When Te$_4$TiW (space group Cm, no. 8) is calculated with rev-vdW-DF2, the cell volume per atom is 26 Å3/atom.

We ran PBEsol on GaN$_3$ScY (space group Imm2, no. 44) (biaxially strained by +1.5% in the (001) plane) and found that its cell volume per atom is 12 Å3/atom.

When Cd4SeTe3 (space group Cm) (-1.2% biaxial strain in the (100) plane) is calculated with r2SCAN, the cell volume per atom is 33 Å3/atom.

We ran PBE on KNaPbN2 (space group P-4m2) and found that its cell volume per atom is 22 Å3/atom.

We ran PET-OMat-S (machine-learned potential) on delta′-niobium(III) nitride (space group P6$_3$/mmc, no. 194) (biaxially strained by +2% in the (0001) plane) and found that its cell volume per atom is 11 Å3/atom. Experimentally, unstrained NbN (P63/mmc) has a volume of 10.55 Å³/atom (diffraction).

We ran PET-OMAD-S (machine-learned potential) on MgPbSeTe (space group R3m, no. 160) (under 2 GPa) and found that its cell volume per atom is 26 Å3/atom.

When ordered In$_{0.5}$Ga$_{0.5}$S$_{0.5}$Te$_{0.5}$ (space group Pm, no. 6) (biaxially strained by +1.6% in the (001) plane) is calculated with PBE, the cell volume per atom is 32 Å3/atom.

When ordered Hf$_{0.5}$Zr$_{0.5}$N (space group P4/mmm, no. 123) (uniaxial strain ∥ [110]: -0.5%) is calculated with SevenNet-l3i5 (machine-learned potential), the cell volume per atom is 12 Å3/atom.